{"formula": "HfZrNb2Si4", "sg": "Pmmm, no. 47", "xc": "PET-OMat-S (machine-learned potential)", "volume per atom [A^3/atom]": 17.0}
{"formula": "rutile-type tungsten dioxide", "case": "biaxially strained by +1.2% in the (001) plane", "experimental value": "unstrained WO2 (P21/c): volume = 11.09 Å³/atom (diffraction)", "xc": "GGA-PBEsol", "volume per atom [A^3/atom]": 11.2}
{"formula": "CuBiF4", "sg": "Cmmm, no. 65", "xc": "r²SCAN", "volume per atom [A^3/atom]": 15.3}
{"formula": "HfTi2N3", "sg": "C2/m, no. 12", "xc": "SevenNet-l3i5 (machine-learned potential)", "volume per atom [A^3/atom]": 10.3}
{"formula": "nickel nitride (Ni3N)", "sg": "P6_322, no. 182", "case": "biaxially strained by -2% in the (0001) plane", "xc": "PBE+rVV10L", "volume per atom [A^3/atom]": 9.7}
{"formula": "defect chalcopyrite CdAl2S4", "sg": "I-4", "case": "+2% biaxial strain in the (110) plane", "experimental value": "unstrained CdAl2S4 (I-4): volume = 22.82 Å³/atom (diffraction)", "xc": "revPBE", "volume per atom [A^3/atom]": 24.7}
{"formula": "Ni2Ag3Cu11", "sg": "P3m1", "xc": "EAM (force field)", "volume per atom [A^3/atom]": 13.1}
{"formula": "CrOsO6", "sg": "P4/mbm, no. 127", "xc": "PET-OMat-S (machine-learned potential)", "volume per atom [A^3/atom]": 12.8}